First-principles data

Calculations on Rb4MgZnO4 [I222] with DFT-r2SCAN yield a calculated smallest valence-to-conduction band separation at the same k-point of 3.03 eV.

Calculations on tetragonal Al1 Cl4 Li1 [I-4, tetragonal] with time-dependent LDA yield an energy loss at the strongest EEL peak by time-dependent density functional theory of 19.8 eV.

With DFT-PBEsol, we obtain for orthorhombic Ge1 Zr1 [Cmcm, orthorhombic] a direction-averaged CLTE (PBEsol, full QHA, T = 300 K) of 9.8 10⁻⁶/K and a degree of cancellation of the positive part of the thermal expansion by negative-γ phonon modes at 300 K with the PBEsol functional of 0.0 %.

With DFT-PBEsol, we obtain for hexagonal Pt1 Re3 [P63/mmc, hexagonal] an electron-phonon resistivity at 300 K along the direction of highest conductivity of 8.20 μΩ·cm, a resistivity anisotropy ρ_max/ρ_min of 1.46 and a 300 K nanowire resistivity for a square cross section 8 nm on a side of 17.5 μΩ·cm.

Calculations on In2HfBr6 [P-3] with r²SCAN+rVV10 yield a total magnetic moment per atom of 0.00 μB per atom.

With DFT-PBEsol, we obtain for θ-CuAl2 (compare: structure) a V_PBEsol of 14.45 Å^3/atom and a PBEsol formation energy of -0.174 eV atom⁻¹. In the lab, it shows a volume of 14.96 Å³/atom (diffraction) and a formation enthalpy of -9.75 kcal/mol (298 K).

With vdW-DF-cx, we obtain for rhombohedral Bi1 Br1 F2 [R3m, rhombohedral] a total magnetic moment per atom of 0.00 μB per atom.

With r²SCAN+rVV10, we obtain for Na2CeSe3 [Cmmm] an ε(0) of 14.8.

Calculations on alpha-PtO2 [P-3m1] with r²SCAN+rVV10 yield a formation energy of -0.60 eV atom⁻¹. Measurements on PtO2 (phase not stated) find a formation enthalpy of -134 kJ/mol (298 K).

With DFT-r2SCAN, we obtain for PbZnO2 [P4mm] a volumetric mass density of 7.31 g/cc, a decomposition energy (negative if stable) of 255 meV/atom and a cohesive energy per atom of 3.68 eV atom⁻¹.

Calculations on Th2Zn17 [R-3m] with DFT-r2SCAN yield an average volume per atom of 15.9 Å^3/atom. As measured, it has a volume of 16.35 Å³/atom (diffraction).

Calculations on rhombohedral B2 C1 V2 [R-3m, rhombohedral] with DFT-r2SCAN yield a volumetric mass density of 5.41 g/cc, a decomposition energy (negative if stable) of 99 meV/atom, a cohesive energy per atom of 6.50 eV atom⁻¹ and a Fermi-level density of states of 0.48 per eV per atom.

With a learned potential, quasi-harmonic to first order, on a structure that the potential relaxed and DFT didn't, we obtain for MgFeB2 [Pnma] a MLIP-predicted CLTE at T = 300 K, averaged over the three axes of 10.2 10⁻⁶/K, a linear thermal expansivity α averaged over 300–1000 K with a machine-learned force field of 12.3 10⁻⁶/K, a MLIP-predicted mode-averaged Gruneisen parameter at T = 300 K of 1.57, an αV KT (300 K, ML potential) of 4.88 MPa/K, an αa(300 K) from a machine-learned interatomic potential of 9.6 10⁻⁶/K and a linear thermal expansion coefficient along the b axis at 300 K from a machine-learned potential of 13.3 10⁻⁶/K.

Calculations on trigonal Ag9 Cu8 Ga21 O36 [P-3m1, trigonal] with DFT-PBEsol yield a total magnetic moment per atom of 0.00 μB per atom.

Calculations on Sn2(BF4)F3 [P3m1] with DFT-r2SCAN yield an average volume per atom of 17.5 Å^3/atom. In the lab, Sn2(BF4)F3 (P21/c) shows a volume of 16.80 Å³/atom (diffraction).

With r²SCAN+rVV10, we obtain for tetragonal Be1 F3 Li1 [P-421c, tetragonal] a minimum optical phonon frequency at q = 0 of 32 cm⁻¹ and a highest optical phonon frequency for q → 0 including the nonanalytic term of 972 cm⁻¹.

With DFT-r2SCAN, we obtain for trigonal Ac2 F2 Ge1 [P-3m1, trigonal] an optical permittivity ε_opt of 8.47, a minimum optical phonon frequency at q = 0 of 68 cm⁻¹, a highest optical phonon frequency for q → 0 including the nonanalytic term of 333 cm⁻¹, a frequency of the softest polar mode of 95 cm⁻¹ and a static birefringence Δn(0) of 2.33.

Calculations on hexagonal Ba1 F1 N3 [P63/mmc, hexagonal] with DFT-PBEsol yield a total magnetic moment per atom of 0.00 μB per atom.

Calculations on HoMo6Se6S2 [R-3] with r²SCAN+rVV10, from the Fermi surface yield an average unscreened plasma frequency of 1.37 eV.

Calculations on LiTlO2 [Fd-3m] with DFT-r2SCAN yield a total magnetic moment per atom of 0.00 μB per atom.

With r²SCAN with spin-orbit coupling, we obtain for monoclinic Sb1 Se2 Tl1 [P21/m, monoclinic] a r²SCAN spin-splitting energy ΔE at the CBM of 0.000 meV, a r2SCAN spin splitting at the valence band maximum of 0.000 meV, a Rashba coupling strength αR at the bottom of the conduction band in r2SCAN of 0.00 eV Å, a r2SCAN-calculated Rashba SOC parameter α of the VB edge of 0.00 eV Å and a valley splitting Δv of the valence band edge at the r²SCAN level of 0.000 meV.

Calculations on trigonal Hf1 In2 S5 [P-3m1, trigonal] with DFT-HSE06 yield a calculated VBM–CBM gap of 1.39 eV.

Calculations on pyroxene CaZnGe2O6 with a calculation of effective masses (r²SCAN on HSE06's structure, without spin-orbit coupling) yield a hole effective mass in the lightest direction of 2.58 m_0, a maximum eigenvalue of the hole effective-mass tensor of 9.03 m_0, an energy separation to the next band at the valence band maximum of 0.09 eV, a minimum energy separation to the next conduction band for states near the CBM of 2.26 eV, a minimum splitting between the top two valence bands near the VBM of 0.00 eV and a magnitude of the exchange splitting of the conduction band edge of 0.00 eV.

Calculations on tetragonal Al2 Ca1 Cu2 [I4/mmm, tetragonal] with a learned potential, harmonic, on a structure that the potential relaxed and DFT didn't yield a MLIP-predicted lowest ω_opt(Γ) (< 0 if imaginary) of 128 cm⁻¹, a MLIP highest zone-center phonon frequency without the non-analytical correction of 295 cm⁻¹, a phonon ω_min over cell-doubling q (ML potential, < 0 if imaginary) of 76 cm⁻¹, a wavenumber of the largest imaginary mode from a machine-learned force field (written as negative, 0 if absent) of 0 cm⁻¹, a highest phonon frequency from a machine-learned interatomic potential of 311 cm⁻¹ and an average phonon frequency from a machine-learning interatomic potential of 182 cm⁻¹.

With DFT-PBEsol, we obtain for RhSn2 [I4/mcm] (compare: structure) a V_PBEsol of 19.36 Å^3/atom and a PBEsol formation energy of -0.441 eV atom⁻¹. In experiments on it, the volume is 19.37 Å³/atom (diffraction).

With r²SCAN+rVV10, we obtain for RbKSe [F-43m] a total magnetic moment per atom of 0.00 μB per atom.

Calculations on monoclinic Nb1 O4 Pm1 [C2/c, monoclinic] with r²SCAN, quasi-harmonic to first order yield a mean linear thermal expansion coefficient at 300 K from r2SCAN of 13.1 10⁻⁶/K, a mean linear CTE (300–1000 K, r2SCAN) of 14.2 10⁻⁶/K, a Grüneisen γ (300 K, r²SCAN) of 1.91 and a constant-volume thermal pressure coefficient at 300 K from the r2SCAN functional of 4.59 MPa/K.

Calculations on Tl4IBr3 [Im-3m] with r²SCAN+rVV10 (remark: without LO-TO splitting) yield a highest-frequency Γ mode without LO–TO splitting of 77 cm⁻¹.

With DFT-r2SCAN, we obtain for skutterudite NiSb3 an average volume per atom of 24.2 Å^3/atom.

Calculations on orthorhombic Mg1 Mo1 O4 [Cmcm, orthorhombic] with DFT (LDA) yield an optical permittivity ε_opt of 3.50, a minimum optical phonon frequency at q = 0 of 111 cm⁻¹ and a highest optical phonon frequency for q → 0 including the nonanalytic term of 1007 cm⁻¹.

With DFT-r2SCAN, we obtain for rhombohedral Cl2 Li5 N1 [R-3m, rhombohedral] an optical permittivity ε_opt of 3.38, a lowest optical phonon frequency of 103 cm⁻¹, a highest optical phonon frequency for q → 0 including the nonanalytic term of 706 cm⁻¹ and a reciprocal effective permittivity for polarons (1/ε∞ − 1/ε0) of 0.195.

Calculations on pyrite-type NiS2 with DFT-r2SCAN yield a formation energy of -0.43 eV atom⁻¹. As measured, it has a formation enthalpy of -34 kcal/mol (298 K).